First-principles data

With DFT-PBEsol, we obtain for hexagonal Co-Ag compound CoAg (112̄0) (P6̄m2, No. 187) (t_film = 9.3 Å) a total magnetic moment per atom of 0.91 μB per atom. With DFT-PBE, we obtain for the (100) face of tetragonal CaN₂ (calcium diazenide) (I4/mmm, No. 139) (t_film = 5.4 Å) an E_surf of 0.53 J/m2. Calculations on Mg2Sn2SiGeO10 (Cm) with DFT-PBE yield a V/N of 11.9 Å3/atom. With rev-vdW-DF2, we obtain for GeSb2SeTe3 (R3m) a formation energy per atom of -0.15 eV/atom. With DFT-PBEsol, we obtain for Zr3Ga2 (P4/mbm) a DOS near EF (about ±0.2 eV) of 1.078 states/eV per atom. With r2SCAN+SOC, we obtain for cubic bismuth antimonide Bi₃Sb (Fm3̄m, No. 225) (remark: doubtful) a DOS near EF (about ±0.4 eV) of 0.595 states/eV per atom. Calculations on AgSe (F-43m) with DFT-PBE yield a DOS near EF (about ±0.2 eV) of 0.943 states/eV per atom and an average Fermi velocity of 4.781 10⁵ m/s. Calculations on an Ir substitutional on Co in CsCl-type cobalt aluminide (1-in-16 replacement) with SCAN (remark: doubtful) yield a DOS near EF (about ±0.4 eV) of 0.355 states/eV per atom. With DFT-r2SCAN, we obtain for rhombohedral CdCs₄AsP (112̄0) (R3m, No. 160) (t_film = 12.4 Å) an IP of 2.24 eV. With DFT-PBE, we obtain for a neutral Ge-on-C antisite in Si4Ge3C (P-43m) (64-atom cell, from the pure elements) (remark: doubtful: it includes the strain energy of another functional's geometry) a defect formation energy of -1.05 eV. With DFT-PBE, we obtain for a Cu substitutional on Ag in orthorhombic Ca-Ag compound CaAg (Cmcm, No. 63) (1-in-12 replacement) a DOS near EF (about ±0.4 eV) of 0.555 states/eV per atom. With PBE+D3(BJ), we obtain for tetragonal Li₄SO (P4/mmm, No. 123) (remark: doubtful: the cell and its end members may not have kept one structure) a mixing energy relative to Li₂O and Li₂S in the Fm3̄m structure of 120.4 meV/atom. Calculations on a Nb substitutional on W in hexagonal tungsten disulfide (1-in-8 replacement) with DFT (LDA) (remark: doubtful: it includes the strain energy of another functional's geometry) yield a substitution energy E_sub of -0.65 eV. With DFT-PBE, we obtain for trigonal ordered Sn₀.₂₅Si₀.₂₅Ge₀.₅ (112̄0) (P3m1, No. 156) (6.2-Å-thick slab passivated with hydrogen) a CBM depth below vacuum of 3.26 eV. In experiments on Si0.5Ge0.5 (alloy, amorphous), the optical gap is 1.43 eV (film, hydrogenated a-Si,Ge:H, about 50 at.% Ge, magnetron sputtered, Tauc plot). With DFT-HSE06, we obtain for orthorhombic ordered Si₀.₅Ge₀.₅ (100) (Pnma, No. 62) (9.8-Å-thick slab passivated with hydrogen) a calculated band gap of 1.38 eV. With DFT-PBEsol, we obtain for tetragonal YCaAsS (110) (P4/mmm, No. 123) (t_film = 11.4 Å) an average nearest-neighbour interatomic distance of 2.816 angstrom, a film thickness measured between the outermost atomic centers of 8.668 angstrom and a closest atom–atom distance of 2.759 angstrom. In the lab, undoped GaP0.5As0.5 (alloy, F-43m) shows a band gap of 2.0 eV (300 K). Calculations on a Se substitutional on As (site 1 of 3) in monoclinic ordered GaP₀.₅As₀.₅ (Pm, No. 6) (1-in-6 replacement) with PBE+D3(BJ) yield a calculated largest energy gap near the Fermi level of 0.843 eV and a calculated highest occupied to lowest unoccupied eigenvalue gap of 0.000 eV. With DFT-PBEsol, we obtain for tetragonal ordered Hf₀.₅Zr₀.₅C (P4/mmm, No. 123) a V/N of 12.5 Å3/atom. Calculations on triclinic MoNbGe₂Si₂ (P1, No. 1) with AM05 yield a DOS near EF (about ±0.4 eV) of 0.291 states/eV per atom. With SevenNet-0 (machine-learned potential), we obtain for triclinic Al₄GaScIn₂O₁₂ (P1, No. 1) a B0 of 145 GPa. Calculations on a sheet of alpha-PbO (P4/nmm) (1 layer) with DFT-PBEsol yield a CBM depth below vacuum of 1.82 eV. Calculations on an atomically thin sheet of ordered Mo₀.₂₅W₀.₇₅S₂ with revPBE yield a CBM depth below vacuum of 3.82 eV. With PBEsol+D3, we obtain for neutral antisite Si on the P sublattice (site 3 of 3) in a sheet of SiP (silicon phosphide) (36-site supercell) (remark: doubtful) a CBM depth below vacuum of 5.08 eV. As measured, Au (Fm-3m) has a volume of 16.88 Å³/atom (293 K, diffraction). Calculations on face-centered cubic gold with SCAN yield a V/N of 17.1 Å3/atom.